We ran r2SCAN meta-GGA on hexagonal BeO (P63/m, #176) and found that its bulk-to-shear modulus ratio is 1.70, its longitudinal speed of sound is 11.2 km/s, its shear-wave speed c_s is 6.44 km/s, its average speed of sound is 7.15 km/s, its Debye temp. is 1060 K and its κ_ph,min is 3.3 W/mK. Experiment gives BeO (P63mc) a longitudinal speed of sound of 12.4 km/s, a transverse speed of sound of 7.41 km/s (298 K) and a Debye temperature of 1173 K (approximate). We ran r2SCAN+rVV10 on rhombohedral CaSr8P6 (R-3, #148) and found that its bulk-to-shear modulus ratio is 2.12, its longitudinal speed of sound is 4.41 km/s, its shear-wave speed c_s is 2.37 km/s, its average speed of sound is 2.65 km/s, its Debye temp. is 255 K and its κ_ph,min is 0.53 W/mK. When tetragonal SnSe2 (I-42d, #122) is calculated with r2SCAN+rVV10, the bulk-to-shear modulus ratio is 1.73, the longitudinal speed of sound is 2.61 km/s, the shear-wave speed c_s is 1.49 km/s, the average speed of sound is 1.66 km/s, the Debye temp. is 158 K and the κ_ph,min is 0.32 W/mK. Experimentally, SnSe2 (1T, CdI2-type, P-3m1) has a Debye temperature of 180 K (powder, calorimetric, low-temperature heat capacity). When triclinic C16H14Cu2I2S2 (P-1, #2) is calculated with r2SCAN+rVV10, the bulk-to-shear modulus ratio is 2.13, the longitudinal speed of sound is 3.00 km/s, the shear-wave speed c_s is 1.61 km/s, the average speed of sound is 1.80 km/s, the Debye temp. is 231 K and the κ_ph,min is 0.64 W/mK. We ran r2SCAN meta-GGA on trigonal MnNiSe2 (P-3m1, #164) and found that its bulk-to-shear modulus ratio is 2.14, its longitudinal speed of sound is 4.57 km/s, its shear-wave speed c_s is 2.45 km/s, its average speed of sound is 2.74 km/s, its Debye temp. is 312 K and its κ_ph,min is 0.77 W/mK. We ran r2SCAN+rVV10 on monoclinic IrRhTe4 (P2/m, #10) (remark: metallic, and in good metals electrons carry most of the heat) and found that its bulk-to-shear modulus ratio is 2.39, its longitudinal speed of sound is 3.21 km/s, its shear-wave speed c_s is 1.67 km/s, its average speed of sound is 1.86 km/s, its Debye temp. is 192 K and its κ_ph,min is 0.44 W/mK. When triclinic C12H16Cl4N2O6Pd (P-1, #2) is calculated with r2SCAN+rVV10, the bulk-to-shear modulus ratio is 2.83, the longitudinal speed of sound is 3.75 km/s, the shear-wave speed c_s is 1.84 km/s, the average speed of sound is 2.06 km/s, the Debye temp. is 279 K and the κ_ph,min is 0.85 W/mK. We ran r2SCAN meta-GGA on Mg3Ru (Pmmn) (remark: metallic, and in good metals electrons carry most of the heat) and found that its bulk-to-shear modulus ratio is 2.25, its longitudinal speed of sound is 5.50 km/s, its shear-wave speed c_s is 2.90 km/s, its average speed of sound is 3.25 km/s, its Debye temp. is 374 K and its κ_ph,min is 0.94 W/mK. We ran r2SCAN meta-GGA on hexagonal Ni3Fe5Y2B2 (P6mm, #183) (remark: metallic, and in good metals electrons carry most of the heat) and found that its bulk-to-shear modulus ratio is 1.76, its longitudinal speed of sound is 6.16 km/s, its shear-wave speed c_s is 3.51 km/s, its average speed of sound is 3.90 km/s, its Debye temp. is 495 K and its κ_ph,min is 1.3 W/mK. When orthorhombic Ga4Sb2O9 (Pbam, #55) is calculated with r2SCAN meta-GGA, the bulk-to-shear modulus ratio is 1.82, the longitudinal speed of sound is 5.69 km/s, the shear-wave speed c_s is 3.20 km/s, the average speed of sound is 3.56 km/s, the Debye temp. is 454 K and the κ_ph,min is 1.2 W/mK. When GeOF2 (Pnna) is calculated with r2SCAN+rVV10, the bulk-to-shear modulus ratio is 0.98, the longitudinal speed of sound is 2.41 km/s, the shear-wave speed c_s is 1.59 km/s, the average speed of sound is 1.74 km/s, the Debye temp. is 213 K and the κ_ph,min is 0.53 W/mK. We ran r2SCAN meta-GGA on orthorhombic Y3SiN (Cmcm, #63) (remark: metallic, and in good metals electrons carry most of the heat) and found that its bulk-to-shear modulus ratio is 1.62, its longitudinal speed of sound is 5.95 km/s, its shear-wave speed c_s is 3.46 km/s, its average speed of sound is 3.84 km/s, its Debye temp. is 415 K and its κ_ph,min is 0.95 W/mK.